Calculated properties

According to r2SCAN-L, Hf1 Sn2 (Cmcm) has a calculated energy band gap of 0.00 eV.
At the HSE level, Ag1 Eu1 F1 Te1 (P4/nmm) (+1.5% uniaxial deformation along [110]) shows a calculated energy band gap of 1.90 eV.
According to WC, Ga1 In1 N1 Sb1 (P3m1) (constrained to the InAlNSb lattice) has a calculated energy band gap of 0.00 eV.
According to SCAN, Ba1 Ca1 In1 O6 Ru1 (F-43m) (constrained to the BaCaRuAlO6 lattice) has a calculated energy band gap of 0.97 eV.
At the LDA level, C1 I2 Se4 (Pna21) (remark: doubtful: it relaxed to a cell whose proportions differ from the given one's by over 8%) shows a calculated energy band gap of 1.16 eV.
According to rev-vdW-DF2, WNb3S7Te (Pm) (-2.4% biaxial strain in the (001) plane) has a calculated energy band gap of 0.00 eV.
At the r²SCAN level, Hg3 Pb2 S4 Se1 (R3m) (constrained to the Pb2Cd3S4Se lattice) (remark: doubtful: the gap is so narrow that the bands may be crossed or inverted) shows a calculated energy band gap of 0.13 eV.
According to HSE03+SOC, Ba1 Cu1 O1 S1 (Pmmm) (+1.5% [001] uniaxial strain, lateral dimensions fixed) has a calculated energy band gap of 0.00 eV.
At the HSE level, Mn5Fe (Cmmm) shows a calculated energy band gap of 0.00 eV.
According to evGW0@r2SCAN, Cd1 Ge1 Rb2 Se4 (I-4) (under +1.5% shear between [100] and [001]) has a calculated energy band gap of 3.16 eV.
At the B1WC level, zircon-type ScVO4 (I41/amd) shows a calculated energy band gap of 4.08 eV. As measured, it has an optical gap of 3.49 eV (77 K, lowest band of the luminescence excitation spectrum).
According to SCAN0, Cr1 O1 (P42/mmc) ((001) in-plane biaxial strain of -0.8%) has a calculated energy band gap of 4.41 eV.
According to DSH, Al1 Nb1 O6 Pb2 (Fm-3m) has a calculated energy band gap of 4.52 eV.
At the HSE level, Ag2CdSTe (P3m1) shows a calculated energy band gap of 0.60 eV.
According to r²SCAN, Cu2 O4 Sr1 (I41/a) (remark: doubtful: two programs disagree under PBEsol) has a calculated energy band gap of 0.95 eV.
According to HSE, Be1 Ca1 Se2 (I-42d) has a calculated energy band gap of 3.27 eV.
At the HSE level, Cd1 N2 Sn1 (I41/amd) shows a calculated energy band gap of 0.00 eV.
According to LDA, orthorhombic NiGe (Pnma) (-0.5% uniaxial deformation along [001]) has a calculated energy band gap of 0.00 eV.
According to OFR2, VMnPd6 (P4/mmm) has a calculated energy band gap of 0.00 eV.
At the r2SCAN+rVV10 level, Co2 Ge4 Ni2 Ti3 Zr1 (Pm) (external pressure of 1.5 GPa) shows a calculated energy band gap of 0.00 eV.
According to GGA-PBEsol, Cd6 S5 Te1 (R3) (+0.5% uniaxial deformation along [1-100]) has a calculated energy band gap of 0.85 eV.
At the N12-SX level, Au2 La1 Pt1 (C2/c) shows a calculated energy band gap of 0.00 eV.
According to HSE, Th2NiSnN2As2 (P-4m2) has a calculated energy band gap of 0.00 eV.
According to HSEsol, C7H8N2O2 (Cc) has a calculated energy band gap of 2.73 eV. Experimentally, it has an optical gap of 2.49 eV (powder, diffuse reflectance).
At the DD-r2SCANH level, C2H8INOGe (P-1) (external pressure of 4.5 GPa) shows a calculated energy band gap of 5.32 eV.
At the N12 level, Al2 As3 In3 Sb2 (Imm2) shows a calculated energy band gap of 0.00 eV.
According to HSE06+D3(BJ), Nb1 S1 Se7 Sn3 (P3m1) has a calculated energy band gap of 0.00 eV.
According to LDA, Ba5 Mg1 (Cmmm) has a calculated energy band gap of 0.00 eV.
At the HSE level, Co1 Cu1 S2 Y4 (Amm2) ((001) in-plane biaxial strain of +3%) shows a calculated energy band gap of 0.00 eV.
At the DD-RSH-CAM level, CsKCa2Sb2 (P4mm) (on the lattice of CsKCa2Bi2) shows a calculated energy band gap of 2.26 eV.
According to GGA-PBEsol, Co4Cu5Ni (P2/m) (+1.6% uniaxial strain along [100], other dimensions held) has a calculated energy band gap of 0.00 eV.
At the HSE level, In2Al2AsSb3 (Fmm2) (on the lattice of Ga2Al2AsSb3) shows a calculated energy band gap of 1.39 eV.